r²SCAN predicts that ZrZnIn2 [P4/mmm] has a cell volume per atom of 20 Å^3/atom.
rVV10 predicts that ordered Si0.5Ge0.5S2 [I41/a, #88] has a cell volume per atom of 22 Å^3/atom.
r2SCAN+rVV10 gives Cd2As2O7 [C2/c, #15] a cell volume per atom of 14 Å^3/atom. Experiment gives Cd2As2O7 (C2/m) a volume of 13.55 Å³/atom (293 K, diffraction).
HSE06 gives ordered LiGaSe1.5Te0.5 [C2, #5] a cell volume per atom of 25 Å^3/atom.
HSE06 gives Na4ZnSb2 [R-3m, #166] a cell volume per atom of 33 Å^3/atom.
r2SCAN+rVV10 gives ordered Hf0.5Ti0.5RhAs [P-4m2, #115] a cell volume per atom of 17 Å^3/atom.
PET-OMat-S (machine-learned potential) gives half-Heusler ErPdSb a cell volume per atom of 24 Å^3/atom.
r²SCAN gives In3PO7 [R3m, #160] a cell volume per atom of 14 Å^3/atom.
HSE06 gives TaAl3 [P4/mmm, #123] a cell volume per atom of 17 Å^3/atom. In the lab, TaAl3 (I4/mmm) shows a volume of 15.75 Å³/atom (293 K, diffraction).
r²SCAN gives K2TlAsF6 [R3] a cell volume per atom of 19 Å^3/atom.
SCAN predicts that NaBeAs [P63/mmc, #194] has a cell volume per atom of 18 Å^3/atom. As measured, NaBeAs (P63/mmc) has a volume of 18.85 Å³/atom (diffraction).
HSE06 gives ZrVNb2N4 [P3m1, #156] a cell volume per atom of 10 Å^3/atom.
HSE12 predicts that Au3Zn2 [Immm, #71] has a cell volume per atom of 16 Å^3/atom.
SevenNet-l3i5 (machine-learned potential) predicts that Rb2PbGeBr6 [R-3] (at 3 GPa) has a cell volume per atom of 33 Å^3/atom.
HSE06 gives Ga2NAs [P3m1, #156] (+1% biaxial strain in the (11-20) plane) a cell volume per atom of 17 Å^3/atom.
rMS-RPBEl predicts that WC-type ZrS [P-6m2, #187] (-2% biaxial strain in the (10-10) plane) has a cell volume per atom of 17 Å^3/atom. As measured, unstrained ZrS (P4/nmm) has a volume of 19.88 Å³/atom (diffraction).